Calculated properties

As measured, MgGeO3 (Pbca) has an optical gap of 5.68 eV (polycrystal, 295 K, diffuse reflectance). DFT (LDA) gives MgGeO3 ilmenite a theoretical bandgap energy of 4.15 eV.

DFT-PBEsol gives hexagonal MoAl2 (P6/mmm) a D(E) averaged from about 0.2 eV below to about 0.2 eV above EF of 0.593 states/eV per atom, a modulus of rigidity (Hill average) of 72.81 GPa, a polycrystalline Young's modulus (Hill) of 190.0 GPa, an elastic tensor component C11 of 253.6 GPa, an elastic tensor component C12 of 136.1 GPa and an elastic tensor component C13 of 76.63 GPa.

PBE+SOC predicts that InCl (Fm-3m) has a directionally averaged hole effective mass (harmonic mean) of 0.338 m₀.

In the lab, MgZn2O3 (alloy, P63mc) shows a band gap of 3.99 eV (film, optical transmission). r2SCAN+D3(BJ) predicts that tetragonal MgZn2O3 (I-4m2) (biaxially strained by +1% in the (100) plane) has a theoretical minimum vertical band gap of 1.891 eV.

Experiment gives Ag (Fm-3m) a Poisson's ratio of 0.367 (isotropic), a longitudinal speed of sound of 3600 m/s (typical value) and a transverse speed of sound of 1610 m/s (298 K). DFT-r2SCAN gives 4H-Ag (P63/mmc) an elastic tensor component C13 of 72.41 GPa, an elastic tensor component C33 of 166.7 GPa, an elastic tensor component C44 of 25.36 GPa, a Voigt-Reuss-Hill Poisson ratio ν_VRH of 0.368, a polycrystalline longitudinal elastic wave velocity vl of 3.717 km/s and a speed of sound (shear waves, polycrystal) of 1.700 km/s.

DFT-PBEsol predicts that ZnAl2O4 spinel (external pressure of 12 GPa) has a theoretical minimum vertical band gap of 4.377 eV.

revPBE predicts that hexagonal ReB2 (P63/mmc) has a D(E) averaged from about 0.2 eV below to about 0.2 eV above EF of 0.213 states/eV per atom.

DFT-r2SCAN predicts that tetragonal ordered Hf0.25Zr0.25Ti0.5N (I-4m2) has a D(E) averaged from about 0.2 eV below to about 0.2 eV above EF of 0.389 states/eV per atom, a modulus of rigidity (Hill average) of 172.4 GPa, a polycrystalline Young's modulus (Hill) of 427.8 GPa, an elastic tensor component C11 of 574.9 GPa, an elastic tensor component C12 of 130.4 GPa and an elastic tensor component C13 of 125.6 GPa.

AM05 predicts that trigonal LiNbO3 (external pressure of 16 GPa) (remark: doubtful) has a directionally averaged hole effective mass (harmonic mean) of 1.549 m₀.

TPSS predicts that cubic AlP (biaxially strained by +3% in the (001) plane) has a volume of 21.3 A^3/atom.

DFT-PBEsol predicts that β-LiAl (ε_[111] = -3%, uniaxial) (remark: doubtful) has a Drude plasma frequency for light polarized in the basal plane of 3.500 eV.

DFT-r2SCAN gives AuCd (P63/mmc) a lowest q = 0 optical phonon frequency ν_opt (minus sign if imaginary) of 78.75 cm⁻¹.

DFT (LDA) predicts that wurtzite AlN (P63mc) has an electron band mass of 0.31 m₀.

DFT-r2SCAN predicts that CoTe (P63/mmc) has an electrical resistivity at 300 K of 20.7 μΩ cm.

SevenNet-l3i5 (machine-learned potential) gives rhombohedral Ba2N (R-3m) a lowest q = 0 optical phonon frequency ν_opt (minus sign if imaginary) of 54.43 cm⁻¹.

PET-OMat-S (machine-learned potential) gives hexagonal MoP (biaxially strained by +1.5% in the (10-10) plane) a lowest q = 0 optical phonon frequency ν_opt (minus sign if imaginary) of 348.4 cm⁻¹.

LAK gives trigonal ordered Sn0.25Si0.75 (P3m1) (biaxially strained by +2% in the (0001) plane) a volume of 25.0 A^3/atom.

RPBE predicts that cubic BaF2 (Fm-3m) (lattice parameters set to PbF2 values) (remark: doubtful) has a directionally averaged hole effective mass (harmonic mean) of 3.617 m₀.

DFT-PBE gives rhombohedral AgRhO2 (R-3m) (remark: doubtful: it relaxed to a cell whose proportions differ from the given one's by over 8%) a formation energy of -0.35 eV/atom.

DFT-r2SCAN gives trigonal CaAl2Ge2 (P-3m1) a D(E) averaged from about 0.2 eV below to about 0.2 eV above EF of 0.062 states/eV per atom.

DFT-PBEsol gives tetragonal TiTaW2 (P4/mmm) (remark: without LO-TO splitting) a maximum zone-center phonon frequency (no LO-TO splitting) of 269 cm⁻¹.

DFT-PBEsol gives TiTaC2 (P4/mmm) (remark: without LO-TO splitting) a maximum zone-center phonon frequency (no LO-TO splitting) of 647 cm⁻¹.

DFT-PBEsol predicts that trigonal SrMg2N2 (P-3m1) has an electron band mass of 0.20 m₀.

PET-OMat-S (machine-learned potential) gives tetragonal GaIn2As2Sb (I-4m2) a formation energy of -0.18 eV/atom.